| crystal | space group | case | method | remark | result | experimental value |
|---|---|---|---|---|---|---|
| BaZn$_{3}$Ga | #107 | - | r²SCAN+D3(BJ)-ATM+SOC | - | cell volume per atom 22 A^3/atom | - |
| HgSbTeI | #8 | - | DFT (PBEsol) | - | cell volume per atom 34 A^3/atom | - |
| TaMo$_{3}$Si$_{2}$Ge$_{6}$ | #6 | neutral antisite Ta on the Mo sublattice ($\mathrm{Ta_{Mo}}$) (next to 5 Ge and 4 Si), 24-atom host supercell, chemical potentials taken from the elemental phases | hybrid DFT (HSE06) | doubtful: it includes the strain energy of another functional's geometry | defect formation energy 0.2 eV | - |
| PdNi$_{2}$Sn$_{4}$ (110) | #12 | 11.6 Å thick film | r²SCAN+rVV10 | doubtful: it includes the strain energy of another functional's geometry | surface energy σ 1.3 J/m^2 | - |
| α-quartz GeO2 | P3121 | Ni substituting for Ge, 11.1% Ni | hybrid DFT (HSE06) | - | a-axis length 5.076 angstrom; cell length c 5.699 angstrom; ⟨d$_{NN}$⟩ (dopant site, 4-fold coordination) 1.777 angstrom; volumetric strain based on volume per atom 0.408 % | - |
| ordered GaP$_{0.5}$As$_{0.25}$Sb$_{0.25}$ | #6 | neutral antisite Sb on the As sublattice ($\mathrm{Sb_{As}}$), 32-atom host supercell, chemical potentials taken from the elemental phases | DFT (PBEsol) | - | defect formation energy 0.6 eV | - |
| ordered Mg$_{0.25}$Cd$_{0.75}$Te | #38 | Cu atom occupying a Cd lattice site ($\mathrm{Cu_{Cd}}$) (site 1 of 2), site fraction 1/12 | hybrid DFT (HSE06) | - | substitution energy E$_{sub}$ 1.7 eV | - |
| Sc$_{3}$BC$_{3}$ | #123 | - | PET-OMat-S (machine-learned potential) | - | cell volume per atom 12 A^3/atom | - |
| MgPtSi | #62 | - | hybrid DFT (HSE06) | - | density of states N(E) averaged over approximately E$_{F}$ ± 0.4 eV 0.245 states/eV per atom | - |
| Ba4Bi2S | C2/m | (010) surface, 9.6 Å film | DFT (r2SCAN) | - | ionization potential 2.2 eV | - |
| WAlO$_{4}$ | #14 | - | DFT (PBEsol) | - | density of states N(E) averaged over approximately E$_{F}$ ± 0.4 eV 0.458 states/eV per atom | - |
| RbMgMnCl6 | C2 | - | DFT (r2SCAN) | - | cell volume per atom 29 A^3/atom | - |
| chalcopyrite cadmium silicon phosphide | - | Ni atom occupying a Si lattice site ($\mathrm{Ni_{Si}}$), site fraction 1/8 | hybrid DFT (HSE06) | doubtful: it includes the strain energy of another functional's geometry | substitution energy E$_{sub}$ 2.6 eV | - |
| ordered Sn$_{0.25}$Ge$_{0.75}$ (001) | #63 | 4.2 Å film with H-terminated surfaces | optB88-vdW | - | electron affinity χ 3.6 eV | - |
| CaRh2 | Fd-3m | Ta substituting for Ca, 1 in 8 | vdW-DF | - | density of states N(E) averaged over approximately E$_{F}$ ± 0.4 eV 0.849 states/eV per atom | - |
| YRhZn$_{2}$Cd$_{2}$ | #44 | - | PET-OMat-S (machine-learned potential) | - | highest zone-center phonon frequency of the computed cell 271.0 cm^-1 | - |
| OsRuP4 | P2/m | (110) surface, 10.1 Å film | DFT (r2SCAN) | - | work function 5.0 eV | - |
| Cs$_{2}$MoOCl$_{5}$ | #107 | N atom occupying an O lattice site ($\mathrm{N_{O}}$), site fraction 1/4 | RS-DDH | - | theoretical energy separation between the highest filled and lowest empty states 3.221 eV; M$_{tot}$ per cell 3 Bohr magnetons; highest spin moment of any atom 0.509 Bohr magnetons | - |
| SrTl$_{2}$SnCl$_{6}$ | #146 | Se atom occupying a Cl lattice site ($\mathrm{Se_{Cl}}$) (site 2 of 2), site fraction 1/18 | sX-LDA | - | theoretical largest gap near E$_{F}$ 2.318 eV; theoretical energy separation between the highest filled and lowest empty states 0.913 eV; M$_{tot}$ per cell 1 Bohr magnetons; highest spin moment of any atom 0.368 Bohr magnetons | - |
| rhodium monoboride (10-10) | #194 | 11.6 Å thick film | r²SCAN+rVV10 | - | density of states N(E) averaged over approximately E$_{F}$ ± 0.2 eV 0.186 states/eV per atom | - |
| Y$_{4}$ScS$_{4}$ (101) | #87 | 9.1 Å thick film | hybrid DFT (HSE06) | - | density of states N(E) averaged over approximately E$_{F}$ ± 0.2 eV 0.494 states/eV per atom | - |
| CsGdS$_{2}$ | #166 | Ba atom occupying a Cs lattice site ($\mathrm{Ba_{Cs}}$), site fraction 1/7 | hybrid DFT (HSE06) | doubtful | M$_{tot}$ per cell 49.25 Bohr magnetons; highest spin moment of any atom 6.876 Bohr magnetons | - |
| MoRh$_{6}$Sn | #123 | - | DFT-LDA | - | density of states N(E) averaged over approximately E$_{F}$ ± 0.4 eV 0.755 states/eV per atom | - |
| ZnAl2Se4 | P-42m | neutral Al interstitial, 56-atom cell | hybrid DFT (HSE06) | - | theoretical largest gap near E$_{F}$ 1.968 eV; theoretical energy separation between the highest filled and lowest empty states 0.000 eV | undoped ZnAl2Se4 (I-4): band gap 3.52 eV (13 K, optical energy gap) |